DFT results

Compound  Space group  Case  lab value  Theory  Remark  Result
Pb2HfTiO6  P4/mmm  -  -  r2SCAN  doubtful: it includes the strain energy of another functional's geometry  formation energy from the elements -2.68 eV/atom
TiN  -  biaxially strained by -1.5% in the (001) plane  -  PET-OMat-S (machine-learned potential)  -  lowest zone-center optical phonon frequency (negative if imaginary) 466.2 1/cm
InGa₂P₂As  P3m1, no. 156  at 6 GPa  -  r2SCAN  -  calculated smallest valence-to-conduction band gap at the same k-point 0.950 eV
BaSrScNbO6  P4/nmm  -2.4% uniaxial strain along [110]  -  PBE  -  a-axis length 5.763 Å; unit-cell parameter c 8.347 Å; density 5.499 g/cm^3; average distance from each atom to its closest neighbor 2.153 Å; shortest Ba nearest-neighbour distance 2.813 Å; d_max from Ba to its first coordination shell 3.021 Å
In5P3As2  Cm  -0.5% uniaxial strain along [001]  -  r2SCAN  -  a-axis length 14.03 Å; cell parameter along the b axis 4.240 Å; unit-cell parameter c 10.32 Å; density 5.072 g/cm^3; average distance from each atom to its closest neighbor 2.572 Å; shortest As nearest-neighbour distance 2.625 Å
GaAl2BN4  Pmm2  at 8 GPa  -  rev-vdW-DF2  -  a-axis length 2.936 Å; cell parameter along the b axis 5.883 Å; unit-cell parameter c 5.278 Å; density 3.470 g/cm^3; average distance from each atom to its closest neighbor 1.659 Å; shortest B nearest-neighbour distance 1.465 Å
MnFeTe2  -  sheet, +2% uniaxial strain in its plane, at right angles to a shortest lattice vector, other dimensions held  -  PW91  -  net magnetic moment μ 0.95 Bohr magnetons per atom
TiSi5N8  I-4  -  -  MACE-MPA-0 (machine-learned potential)  -  G_H 100.5 GPa; Hill-averaged Young's modulus 262.7 GPa; elastic modulus C11 306.4 GPa; elastic modulus C12 190.4 GPa; elastic modulus C13 185.0 GPa; elastic modulus C33 313.5 GPa
Ga₃PAs₂  I-4m2, no. 119  at the lattice parameters of Al₃PAs₂  -  PBE  without LO-TO splitting  highest Γ-point phonon frequency 338 1/cm
Si₃C₅  P-43m, no. 215  biaxially strained by -2.25% in the (001) plane  -  WC  -  volume 8.9 Å^3/atom
γ-TiCu  P4/nmm  -1.6% uniaxial strain along [100]  -  PBE  -  calculated bandgap 0.00 eV
CuZn2GaS4  I-42m  +0.75% uniaxial strain along [001]  unstrained CuZn2GaS4 (I-42m): volume = 19.03 Å³/atom (299 K, diffraction)  PBEsol  -  volume 18.8 Å^3/atom
In₂GaAl₃N₆  Cm, no. 8  -  -  PET-OMat-S (machine-learned potential)  -  bulk elastic modulus 159 GPa
BaSrMo₂O₆  Fm-3m, no. 225  -  -  PET-OMat-S (machine-learned potential)  -  volume 13.8 Å^3/atom
Mn₃Ni₃Ge₂  R-3m, no. 166  -  -  PBE  -  net magnetic moment μ 0.74 Bohr magnetons per atom
B2 ZrRu  -  biaxially strained by +2.4% in the (001) plane  -  LDA  -  near-Fermi-level density of states (DOS, window half-width ≈ 0.2 eV) 0.353 states/eV per atom; average v_F 6.324 10⁵ m/s; strain-induced change in total energy 23.09 meV per atom; mean in-plane normal stress in the tension-positive convention 9.340 GPa
Cr2AlB2  Cmmm  -0.5% biaxial strain in the (100) plane  -  PET-OMat-S (machine-learned potential)  -  volume 9.4 Å^3/atom
2H-WSe₂  -  biaxially strained by -2.4% in the (0001) plane  unstrained WSe2 (P63/mmc): highest zone-centre phonon = 310 cm⁻¹ (resonant Raman scattering)  PET-OMat-S+D3(BJ) (machine-learned potential)  without LO-TO splitting  highest Γ-point phonon frequency 310 1/cm
Mo₄Al₂CO  P-3m1, no. 164  -  -  SCAN  doubtful: it includes the strain energy of another functional's geometry  formation energy from the elements -0.32 eV/atom
AlSe  C2/m, no. 12  -  -  r2SCAN+D3(BJ)  without LO-TO splitting  highest Γ-point phonon frequency 472 1/cm
Ag₂Li₃F₅  I4/mmm, no. 139  at 4.5 GPa  -  PBEsol  -  volumetric change -5.364 %
Li₃TaNb₂O₉  Cm, no. 8  -  -  LDA  -  electron band mass 0.96 m_0
In₄P₂AsSb  P-4m2, no. 115  -  -  GFN1-xTB (tight binding)  -  volume 28.6 Å^3/atom
TaNbNi₂Al₄  Cm, no. 8  -  -  PET-OMat-S (machine-learned potential)  without LO-TO splitting  highest Γ-point phonon frequency 369 1/cm
ordered Sn₀.₂Ge₀.₁Si₀.₇  R3m, no. 160  -  -  GFN1-xTB (tight binding)  -  volume 24.0 Å^3/atom
Pb2CGe  P3m1  -  -  WC  -  calculated bandgap 0.00 eV
Li3LaPAs  P3m1  -  -  SevenNet-0 (machine-learned potential)  without LO-TO splitting  highest Γ-point phonon frequency 381 1/cm
MgTiSe₃  P4mm, no. 99  -  -  LDA+U  doubtful  direction-averaged hole mass m_h (harmonic mean) 0.706 m_0
TaVC₂  P4/mmm, no. 123  -  -  optB86b-vdW  -  elastic modulus C13 127.5 GPa; elastic modulus C33 696.4 GPa; elastic modulus C44 176.1 GPa
Si clathrate VIII  -  +2.4% axial strain in the [001] direction  unstrained Si (Fd-3m): volume = 20.02 Å³/atom (300 K, diffraction)  GFN1-xTB (tight binding)  -  volume 24.4 Å^3/atom
Mo₂Ru₃  R-3m, no. 166  +2% biaxial strain in (10-10), no Poisson relaxation  -  PBE  -  average distance from each atom to its closest neighbor 2.760 Å; shortest Ru nearest-neighbour distance 2.760 Å; d_max from Ru to its first coordination shell 2.812 Å
ZnCdGaSc₃O₈  R3m, no. 160  -  -  MACE-MPA-0 (machine-learned potential)  -  bulk elastic modulus 149 GPa